DFT results

Crystal & Space group & Case & Method & Remark & Net moment [μB/atom] & experiment \\
\hline
Ba4AlFeNb2O12 & Amm2 & +4.5% uniaxial strain along [010], other dimensions held & vdW-DF-cx & - & 0.25 & - \\
Ni & - & - & DFT (PBEsol) & - & 0.59 & saturation moment per atom = 0.62 μB (fcc) \\
Ni7Pt & Fm-3m & - & WC & - & 0.61 & - \\
Li3Ni2O2F3 & I4/mmm & - & DFT (r2SCAN) & - & 0.00 & - \\
HoBi & Fm-3m & [110]–[001] shear strain: +4.5% & DFT (PBE) & - & 1.87 & - \\
L10 NiFe & P4/mmm & - & DFT (PBE) & - & 1.61 & Fe0.5Ni0.5 (alloy, Fm-3m): saturation moment per atom = 1.56 μB (single crystal, 300 K, disordered, volume magnetization) \\
Ni7Au & Fm-3m & +4.5% shear strain between [110] and [001] & DFT (PBEsol) & - & 0.50 & - \\
RuCoNi & I4mm & using the FeCoNi cell parameters & DFT (PBE) & - & 0.51 & - \\
SrCoGe & P212121 & - & DFT (PBE) & - & 0.00 & - \\
PbLaV2O5 & P4/mmm & - & SCAN & - & 0.36 & - \\
NaCoZr2F11 & C2/m & uniaxial [010] strain of -1% & DFT (PBEsol) & - & 0.20 & - \\
cubic VO & - & - & DFT (r2SCAN) & not the ground state & 1.46 & - \\
Cs4CuCrF8 & I4/mcm & - & DFT (r2SCAN) & - & 0.33 & - \\
RbCuVN2 & P-4m2 & - & DFT (r2SCAN) & - & 0.20 & - \\
MoSnS2Se2 & P3m1 & using the ZrSnS2Se2 cell parameters & DFT-LDA & - & 0.00 & - \\
Li2NiTiS4 & P2/m & uniaxial [001] strain of -1% & DFT (PBEsol) & - & 0.06 & - \\
PbMnCl6 & Pmma & - & DFT (r2SCAN) & - & 0.49 & - \\
NaTiSSe & Pmm2 & (001) plane strained biaxially by +2% & DFT-LDA & - & 0.21 & - \\
CrTiN2 & P4/mmm & uniaxial [001] strain of +3.6% & PW91 & - & 0.61 & - \\
TlFeNbO4 & P4322 & - & PBE+U & - & 0.57 & - \\
Sr2TiMnO6 & P4/mmm & [110]–[001] shear strain: +1.5% & DFT (PBE) & not the ground state & 0.30 & - \\
VSn2S6 & P-3m1 & (0001) plane strained biaxially by +2% & HSE03 & - & 0.11 & - \\
WVN2 & P4/mmm & on the lattice of ZrVN2 & DFT (PBEsol) & doubtful & 0.23 & - \\
FePd & Pm-3m & at p = 1.5 GPa & DFT (PBEsol) & not the ground state & 1.69 & Fe0.5Pd0.5 (alloy, Fm-3m) at ambient pressure: saturation moment per atom = 1.586 μB \\
NiPtCo & P3m1 & - & DFT (PBE) & not the ground state; doubtful & 0.00 & - \\
Ru2WVO8 & Cmmm & using the Hf2WVO8 cell parameters & hybrid DFT (HSE06) & doubtful & 0.08 & - \\
Co6PtNi & P-6m2 & - & DFT (PBEsol) & - & 1.36 & - \\
RuCo & P2/m & - & DFT (PBE) & - & 0.43 & - \\
VSSe & - & two-dimensional (2D) nanosheet & WC & - & 0.18 & - \\
VCuI2F & C2/m & at 6 GPa & HSE03 & - & 0.00 & - \\
MnCoPdNi & Pmmm & -0.5% biaxial strain in the (001) plane & DFT (PBEsol) & - & 1.35 & - \\
ReSbBr & P-6m2 & - & DFT-LDA & - & 0.13 & - \\